DFT results

ZrTi₂BaO₆ (space group P4/mmm, tetragonal) by SevenNet-0 (machine-learned potential) → frequency of the lowest Γ-point optical mode (negative values denote imaginary frequencies) -185.5 cm-1
CaGa4O7 (space group C2/c), +1% uniaxial strain along [010] by DFT (r2SCAN) → cell volume per atom 13.7 Å3/atom [observed: unstrained CaGa4O7 (C2/c): volume = 13.36 Å³/atom (diffraction)]
InS (space group Fm-3m), at 1.5 GPa by DFT (PBEsol) → D(E) averaged from about 0.2 eV below to about 0.2 eV above EF 0.473 states/eV per atom, avg. Fermi velocity vF 8.158 10⁵ m/s, ΔH relative to I4/mmm 73.21 meV per atom
ZnIrBa₂O₆ (space group Fm3̄m, cubic) by hybrid DFT (HSE06) (remark: doubtful: it includes the strain energy of another functional's geometry) → heat of formation -1.79 eV per atom
Sr2Mg2SiSn (space group P21/m) by LAK (remark: doubtful: it includes the strain energy of another functional's geometry) → heat of formation -0.45 eV per atom
C₇H₉NO₆S (space group P1̄, triclinic), pressure: 1.5 GPa by r²SCAN+D3(BJ) → frequency of the lowest Γ-point optical mode (negative values denote imaginary frequencies) 55.53 cm-1
LaF3 (space group P63/m) by DFT (PBEsol) → elastic stiffness constant C33 146.1 GPa, elastic stiffness constant C44 34.94 GPa, Poisson's ratio (Hill) 0.316, vL (polycrystal) 4.091 km s⁻¹, vt (polycrystal) 2.122 km s⁻¹, θD^el 279.8 K [observed: LaF3 (P-3c1): Poisson's ratio = 0.32; LaF3 (hexagonal, P-3c1): Debye temperature = 392 K]
Sc₈AsP₃Te₄ (space group R3̄m, rhombohedral), same cell size and shape as Sc₈AsP₃Se₄ by DFT (PBEsol) → D(E) averaged from about 0.4 eV below to about 0.4 eV above EF 0.372 states/eV per atom
V₂Sr₃O₈ (space group C2, monoclinic), +0.8% isotropic strain within the (001) plane by hybrid DFT (HSE06) → calculated lowest direct bandgap 5.426 eV [observed: unstrained V2Sr3O8 (R-3m): band gap = 3.45 eV (powder, 295 K, UV-visible diffuse reflectance)]
In₄AuCu₂ (space group C2/m, monoclinic) by DFT (PBEsol) → crystal density 9.202 g/cc, average nearest-neighbour interatomic distance 2.652 Å, lattice constant a 7.408 Å, b lattice parameter 4.295 Å, lattice constant c 9.225 Å, β angle of the conventional unit cell 105.6 deg
W₃CAs (space group Cmcm, orthorhombic) by DFT (r2SCAN) → crystal density 15.47 g/cc, average nearest-neighbour interatomic distance 2.194 Å, lattice constant a 3.122 Å, b lattice parameter 11.05 Å, lattice constant c 7.943 Å, average of the 2 shortest interatomic distances from the W site 2.102 Å
BaAl2Ga2O7 (space group P63/m) by hybrid DFT (HSE06) → lattice constant a 5.014 Å, lattice constant c 13.45 Å, crystal density 5.021 g/cc, average nearest-neighbour interatomic distance 1.887 Å, distance from barium to the closest atom in its first coordination shell 2.782 Å, longest center-to-vertex distance in the Ba coordination polyhedron 2.895 Å